Computed values

According to r²SCAN, a monoclinic scandium oxyfluoride(010) slab (7.7 Å film) has a calculated minimum direct band gap of 3.147 eV.
At the HSE06 level, the (110) surface of Cs2ScAgF6 (Fm-3m) (9.5 Å film) shows a calculated minimum direct band gap of 4.605 eV.
At the HSE06 level, orthorhombic TiLu$_{2}$O$_{5}$ (Cmcm) shows a calculated minimum direct band gap of 4.943 eV.
According to GW (G0W0 from r²SCAN), a two-dimensional (2D) nanosheet of hexagonal ordered GaTe$_{0.5}$S$_{0.5}$ (P6$_{3}$mc) (1 layer) has a calculated minimum direct band gap of 2.581 eV.
At the HLE17 level, an orthorhombic KCO$_{2}$H(100) slab (Cmcm) (8.8 Å film) shows a calculated minimum direct band gap of 5.143 eV.
At the r²SCAN-L level, MgHg3ZnTe5 (R3m) (remark: doubtful: the gap is so narrow that the bands may be crossed or inverted) shows a calculated minimum direct band gap of 0.138 eV.
According to r²SCAN, rhombohedral Ga$_{3}$InP$_{3}$As (R3m) has a calculated minimum direct band gap of 0.768 eV.
At the v2-sregTM level, a rhombohedral BiInTe$_{2}$(11$\bar{2}$0) slab (R$\bar{3}$m) (4.5 Å film) shows a calculated minimum direct band gap of 0.749 eV.
According to HSE06, a (101) thin film of lanthanum oxybromide (about 14 Å thick) has a calculated minimum direct band gap of 4.078 eV.
According to HSE12, double perovskite CaHe$_{2}$ZrF$_{6}$ has a calculated minimum direct band gap of 9.990 eV.
At the HSE06 level, an orthorhombic ZnBeS$_{2}$(010) slab (Pmc2$_{1}$) (6.3 Å film) shows a calculated minimum direct band gap of 4.301 eV.
According to MGGAC, rhombohedral lithium hexafluoroantimonate (R$\bar{3}$) has a calculated minimum direct band gap of 6.617 eV.
At the HSE06 level, a trigonal Cd$_{2}$MgSe$_{2}$Te(11$\bar{2}$0) slab (P3m1) (4.4 Å film) shows a calculated minimum direct band gap of 3.147 eV.
According to HSE06, a tetragonal Sn$_{2}$Pb$_{3}$SeTe$_{4}$(110) slab (I4/mmm) (6.3 Å film) has a calculated minimum direct band gap of 1.006 eV.
According to PBEsol+D3(BJ), the (10-10) surface of KBiS2 (P-3m1) (10.5 Å film) has a calculated minimum direct band gap of 1.741 eV. In experiments on bulk KBiS2 (alloy, Fm-3m), the band gap is 1.23 eV (diffuse reflectance).
At the HSE06+D3 level, a two-dimensional (2D) nanosheet of monoclinic ordered MoS$_{1.5}$Te$_{0.5}$ (C2/m) (3 layers) shows a calculated minimum direct band gap of 1.859 eV.
According to HSE06, a rhombohedral AlGa$_{3}$As$_{3}$Sb(11$\bar{2}$0) slab (R3m) (10.2 Å film) has a calculated minimum direct band gap of 1.489 eV.
At the GGA-PBEsol level, hexagonal Sr$_{3}$NBi (P6$_{3}$/mmc) shows a calculated minimum direct band gap of 0.286 eV. In experiments on Sr3NBi (Pm-3m), the optical gap is 0.89 eV (at an unstated temperature, by diffuse reflectance, on a powder).
At the HISS level, an orthorhombic zinc diphosphide(100) slab (Pna2$_{1}$) (13.8 Å film) shows a calculated minimum direct band gap of 2.703 eV. Experimentally, bulk ZnP2 (P41212) has a smallest direct gap of 2.46 eV (optical spectra).
According to HSE06, a tetragonal AuK$_{5}$I$_{4}$(110) slab (I4/mmm) (13.9 Å film) has a calculated minimum direct band gap of 3.747 eV.
According to HISS, a (101)-oriented surface of paratellurite (tellurium dioxide) (4.1 Å film) has a calculated minimum direct band gap of 3.675 eV. Measurements on bulk TeO2 (alpha-TeO2 (paratellurite), P41212) find a smallest direct gap of 3.79 eV (powder, diffuse reflectance spectroscopy).
According to HISS, the (110) surface of BaGeP2 (I-42d) (20.3 Å film) has a calculated minimum direct band gap of 1.998 eV.
According to vdW-DF2, monoclinic Zn$_{2}$Cd$_{3}$S$_{3}$Te$_{2}$ (Cm) has a calculated minimum direct band gap of 0.358 eV.
According to HSE03, a trigonal Si$_{5}$C$_{3}$(11$\bar{2}$0) slab (P3m1) (6.3 Å film) (remark: doubtful: the gap is so narrow that the bands may be crossed or inverted) has a calculated minimum direct band gap of 0.185 eV.